DFT results

In the lab, BP (F-43m) shows a microindentation hardness of 37 GPa (sphalerite, low-temperature form) and a Debye temperature of 985 K.
Q: What does GFN1-xTB (tight binding) give for c-BP?
A: The HV (empirical estimate) is 20.38 GPa, the vL (polycrystal) is 10.88 km/s, the transverse sound velocity vt of the polycrystalline aggregate is 6.825 km/s and the θD^el is 978.0 K.

Experiment gives InSb (F-43m) a Vickers hardness of 2.2 GPa (sphalerite, 50 g load), a longitudinal speed of sound of 3.66 km/s (298 K), a transverse speed of sound of 1.91 km/s (293 K) and a Debye temperature of 203 K.
Task: estimate the PET-MAD-S 1.6 (machine-learned potential) result for InSb-I.
Answer: HV (empirical estimate) 3.227 GPa, vL (polycrystal) 3.604 km/s, transverse sound velocity vt of the polycrystalline aggregate 1.951 km/s and θD^el 198.2 K

When Si (Fd-3m) is measured, the microindentation hardness is 1100 kgf/mm² (293 K, as cast), the longitudinal speed of sound is 9.04 km/s, the transverse speed of sound is 5.33 km/s and the Debye temperature is 647 K (calorimetric, low-temperature limit, T to 0 K).
Task: estimate the CHGNet 0.3.0 (machine-learned potential) result for diamond cubic Si.
Answer: HV (empirical estimate) 6.336 GPa, vL (polycrystal) 7.413 km/s, transverse sound velocity vt of the polycrystalline aggregate 4.280 km/s and θD^el 518.1 K

In experiments on GaSb (F-43m), the microindentation hardness is 469 kgf/mm², the longitudinal speed of sound is 4.26 km/s (298 K), the transverse speed of sound is 2.52 km/s and the Debye temperature is 266 K.
Q: What does optB88-vdW give for cubic GaSb?
A: The HV (empirical estimate) is 4.191 GPa, the vL (polycrystal) is 3.933 km/s, the transverse sound velocity vt of the polycrystalline aggregate is 2.282 km/s and the θD^el is 243.1 K.

Experiment gives GaN (F-43m) a Knoop hardness of 1830 kgf/mm², or 17.95 GPa (zincblende). Experiment gives GaN (P63mc) a transverse speed of sound of 4.444 km/s (single crystal, average of measured single-crystal elastic constants) and a Debye temperature of 600 K (298 K). Experiment gives GaN (wurtzite, P63mc) a longitudinal speed of sound of 8 km/s.
Task: estimate the PBE+D3(BJ) result for cubic GaN.
Answer: HV (empirical estimate) 14.74 GPa, vL (polycrystal) 7.445 km/s, transverse sound velocity vt of the polycrystalline aggregate 4.098 km/s and θD^el 594.7 K

Q: What does AM05 give for ordered In0.75Ga0.25As (No. 215) (remark: doubtful: the k-mesh, or the interpolation on it, may be too coarse)?
A: The HV (empirical estimate) is 3.287 GPa, the vL (polycrystal) is 4.008 km/s, the transverse sound velocity vt of the polycrystalline aggregate is 2.002 km/s and the θD^el is 222.1 K.

In experiments on Ge (Fd-3m), the Knoop hardness is 750 kgf/mm² (25 g load, orientation-dependent), the longitudinal speed of sound is 5.18 km/s (293 K), the transverse speed of sound is 3.26 km/s and the Debye temperature is 374 K (pure).
Task: estimate the PET-MAD-S 1.6 (machine-learned potential) result for diamond-cubic Ge (Fd-3m).
Answer: HV (empirical estimate) 5.423 GPa, vL (polycrystal) 4.533 km/s, transverse sound velocity vt of the polycrystalline aggregate 2.617 km/s and θD^el 304.2 K

Measurements on GaAs (F-43m) find a microindentation hardness of 720 kgf/mm², a longitudinal speed of sound of 5150 m/s and a transverse speed of sound of 3.35 km/s (300 K). Measurements on GaAs (phase not stated) find a Debye temperature of 353 K (single crystal, 100 K, calorimetric).
Q: What does GFN1-xTB (tight binding) give for SC16 GaAs?
A: The HV (empirical estimate) is 4.871 GPa, the vL (polycrystal) is 4.212 km/s, the transverse sound velocity vt of the polycrystalline aggregate is 2.437 km/s and the θD^el is 286.9 K.

Q: What does GFN1-xTB (tight binding) give for Sn7Ge (P-43m)?
A: The HV (empirical estimate) is 2.501 GPa, the vL (polycrystal) is 3.794 km/s, the transverse sound velocity vt of the polycrystalline aggregate is 1.698 km/s and the θD^el is 178.4 K.

Q: What does DFT-PBE give for GaAlP2 (P3m1)?
A: The HV (empirical estimate) is 7.225 GPa, the transverse sound velocity vt of the polycrystalline aggregate is 3.894 km/s and the θD^el is 467.4 K.

When AlP (F-43m) is measured, the microindentation hardness is 5.5 GPa and the Debye temperature is 687 K (300 K).
Q: What does GFN1-xTB (tight binding) give for zinc-blende AlP (No. 216)?
A: The HV (empirical estimate) is 5.714 GPa, the vL (polycrystal) is 7.361 km/s, the transverse sound velocity vt of the polycrystalline aggregate is 4.114 km/s and the θD^el is 490.2 K.

When Sn (Fd-3m) is measured, the Debye temperature is 210 K (gray). When Sn (I41/amd) is measured, the longitudinal speed of sound is 3.32 km/s (298 K) and the transverse speed of sound is 1.67 km/s (polycrystal, 295 K). When Sn (bct, I41/amd) is measured, the Vickers hardness is 5 kgf/mm² (annealed).
Q: What does DFT-PBE give for α-Sn (No. 227)?
A: The HV (empirical estimate) is 3.197 GPa, the vL (polycrystal) is 3.497 km/s, the transverse sound velocity vt of the polycrystalline aggregate is 2.000 km/s and the θD^el is 198.1 K.

Task: estimate the PET-OMat-S (machine-learned potential) result for ordered AlP0.25As0.75 (No. 215).
Answer: HV (empirical estimate) 6.235 GPa, vL (polycrystal) 6.169 km/s, transverse sound velocity vt of the polycrystalline aggregate 3.535 km/s and θD^el 412.0 K

Q: What does PET-MAD-S 1.6 (machine-learned potential) give for ordered Sn0.5Ge2.5N4 (No. 216)?
A: The HV (empirical estimate) is 21.31 GPa, the vL (polycrystal) is 7.798 km/s, the transverse sound velocity vt of the polycrystalline aggregate is 4.574 km/s and the θD^el is 690.7 K.

Task: estimate the PET-OMAD-S (machine-learned potential) result for CSi5N8 (F-43m).
Answer: HV (empirical estimate) 27.05 GPa, vL (polycrystal) 11.68 km/s, transverse sound velocity vt of the polycrystalline aggregate 6.652 km/s and θD^el 1112 K

Q: What does DFT-PBE give for ordered Sn0.875Si0.125 (No. 215) (remark: doubtful)?
A: The HV (empirical estimate) is 2.725 GPa, the vL (polycrystal) is 3.520 km/s, the transverse sound velocity vt of the polycrystalline aggregate is 1.868 km/s and the θD^el is 191.0 K.